DFT results

[MVS] Al₄SbN₃ (#8) (remark: doubtful): density of states within about 0.4 eV of the Fermi level = 0.202 states/eV per atom
[GGA-PBEsol] LiCo₂Ge (#225): density of states within about 0.2 eV of the Fermi level = 0.622 states/eV per atom, mean Fermi velocity = 3.595 10⁵ m/s, shear modulus (Hill average) = 105.3 GPa, Young's modulus (Hill average) = 263.0 GPa, elastic constant C11 = 277.3 GPa, elastic constant C12 = 122.3 GPa
[GGA-PBEsol] MoCuAl₂ (#123): density of states within about 0.2 eV of the Fermi level = 0.620 states/eV per atom, mean Fermi velocity = 3.319 10⁵ m/s, spin polarisation near the Fermi level = 6.22 %, shear modulus (Hill average) = 78.84 GPa, Young's modulus (Hill average) = 203.5 GPa, elastic constant C11 = 219.1 GPa
[SevenNet-0 (machine-learned potential)] Au₃Mn₂ (#139) (remark: not the ground state): bulk modulus = 112 GPa
[HSEsol] MoCu₂ (#63), at the lattice parameters of TiCu₂: calculated band gap = 0.00 eV
[DFT-LDA] Hg3ZnSe2Te2 (R3m): formation energy = -0.23 eV per atom
[GGA-PBEsol] W2Mo4RuAg (Pmmm) (remark: without LO-TO splitting): highest zone-center phonon = 264 cm⁻¹
[PET-OMat-S (machine-learned potential)] ZnGa₂SiN₄ (#121): formation energy = -0.67 eV per atom
[GGA-PBEsol] calcium pyroniobate (#36): static dielectric constant = 37.2; vs experiment: Ca2Nb2O7 (monoclinic, P21): static permittivity 45 (constant strain, 11 component)
[DD-r²SCANH] YInO3 (Pnma): calculated band gap = 5.35 eV; vs experiment: YInO3 (P63cm): band gap 3.8 eV (powder, diffuse reflectance edge)
[r²SCAN] HgCd₃Se₂Te₂ (#35): lowest optical phonon at the zone centre (negative if imaginary) = 17.65 cm⁻¹, mean lattice thermal conductivity at 300 K = 1.248 W/(m K), mean lattice thermal conductivity at 300 K with a single isotope of each element = 1.254 W/(m K)
[PBEsol+SOC] V₂Se₅ (#11): density of states within about 0.4 eV of the Fermi level = 0.526 states/eV per atom, largest spin moment on one atom = 1.176 μB, largest orbital moment on one atom, in size = 0.031 μB
[HISS] Föppl-structure dilithium peroxide: calculated band gap = 5.63 eV; vs experiment: optical gap 3.0 eV (powder, 295 K, UV/Vis diffuse reflectance)
[r²SCAN] Ca₂ThS₄ (#65): electron effective mass = 0.65 electron masses
[r²SCAN+SOC] SrCa₃Cl₄Br₄ (#8): calculated band gap = 5.52 eV
[GGA-PBEsol] Cd₂SeS (#156), 1:1 superlattice (remark: doubtful: two programs disagree under PBEsol): lattice thermal conductivity across the c axis at 300 K = 8.438 W/(m K)
[N12] sodium aluminum iodide (#82): electron effective mass = 0.62 electron masses
[GGA-PBEsol] CaNi₃In₂ (#191): volume = 17.2 Å³ per atom
[GGA-PBEsol] Ba₂LaAsO₆ (#12): calculated smallest direct gap = 3.915 eV
[GW (G0W0@r²SCAN)] rubidium germyl (#160), at the lattice parameters of CsGeH₃: calculated smallest direct gap = 3.539 eV
[r²SCAN] BaCaW₂S₈ (#82): hole mass (harmonic mean over directions) = 1.563 m_e, highest zone-centre vibration of the computed cell = 482.5 cm⁻¹
[PET-OMAD-S+D3(BJ) (machine-learned potential)] InGa₇Se₆S₂ (#156), P = 1 GPa (remark: without LO-TO splitting): highest zone-center phonon = 331 cm⁻¹
[r²SCAN+rVV10] ZrNbGeS6 (P3m1): calculated band gap = 0.00 eV
[r²SCAN] Hf₂GaN (#194): lowest optical phonon at the zone centre (negative if imaginary) = 58.56 cm⁻¹